{"compound": "LaZrAs", "space_group": "P4/nmm", "system": "(100) surface plane, film thickness 10.4 Å", "method": "DFT-HSE06", "remark": "doubtful: it includes the strain energy of another functional's geometry", "surface energy per unit area [J m⁻²]": 1.3}
{"compound": "trilithium tantalate", "space_group": "C2/m", "system": "(010) surface plane, film thickness 4.6 Å", "method": "DFT-PBEsol", "surface energy per unit area [J m⁻²]": 1.9}
{"compound": "CdSnSb2", "space_group": "I-42d", "system": "(110) surface plane, film thickness 18.4 Å", "method": "DFT-PBEsol", "conduction band minimum below the vacuum level [eV]": 4.4}
{"compound": "MgAg2SiS4", "space_group": "I-42m", "method": "DFT-HSE06", "calculated widest DOS gap near the Fermi level E_F [eV]": 2.639, "calculated HOMO-LUMO gap [eV]": 2.639}
{"compound": "Fe3Co2Pt4Ni", "space_group": "Pmm2", "system": "(110) surface, 6.4 Å film", "method": "DFT-r2SCAN", "N(E) within ~0.2 eV of E_F [states/eV per atom]": 0.727, "spin polarization P close to the Fermi level [%]": -51.84, "largest local spin magnetic moment μ_spin [μ_B]": 3.420}
{"compound": "CsRbCu2F6", "space_group": "I422", "method": "DFT-r2SCAN", "volume [Å3/atom]": 15}
{"compound": "nickel digermanide", "space_group": "Fm-3m", "system": "neutral vacant Ge site (VGe), 24 atoms/cell", "method": "DFT-PBEsol", "N(E) within ~0.4 eV of E_F [states/eV per atom]": 0.395}
{"compound": "Cu2ZnGa2Se2S3", "space_group": "Cm", "method": "DFT (LDA)", "volume [Å3/atom]": 19}
{"compound": "D03 triiron aluminide", "system": "Hf-on-Al substitution (HfAl), 1 of 8 replaced", "method": "MACE-MPA-0 (machine-learned potential)", "substitutional energy [eV]": 0.7}
{"compound": "In2GaP3", "space_group": "R3", "system": "neutral P-on-Ga antisite (site 2 of 2), 24-atom cell", "method": "HISS", "calculated widest DOS gap near the Fermi level E_F [eV]": 0.765, "calculated HOMO-LUMO gap [eV]": 0.765}
{"compound": "MgZrSb", "space_group": "I4/mmm", "system": "(001) surface plane, film thickness 22.1 Å", "method": "r2SCAN+SOC", "workfunction [eV]": 3.5}
{"compound": "Nb4Pd5", "space_group": "I4/mmm", "system": "neutral vacant Pd site (VPd) (next to 6 Nb and 6 Pd), Nb-rich environment, 27 atoms per supercell", "method": "DFT-r2SCAN", "defect formation energy [eV]": 1.5}
{"compound": "wüstite (iron monoxide)", "measured": "volume = 10.12 Å³/atom (298 K, diffraction)", "method": "DFT-r2SCAN", "volume [Å3/atom]": 10}
{"compound": "Ba2Sr7", "space_group": "P-31m", "system": "neutral Sr-on-Ba antisite defect (SrBa), 27 atoms/cell", "method": "DFT-HSE06", "remark": "doubtful", "calculated HOMO-LUMO gap [eV]": 0.059}
{"compound": "KRhSe2", "space_group": "R3m", "system": "Mn-on-Rh substitution (MnRh), 14.3% Mn substitution", "method": "BEEF-vdW", "M_tot per cell [μ_B]": 4, "largest local spin magnetic moment μ_spin [μ_B]": 3.864}
{"compound": "Cs2GeBr6", "space_group": "Fm-3m", "system": "(110) surface, 7.5 Å film", "method": "DFT-HSE06", "conduction band minimum below the vacuum level [eV]": 4.7}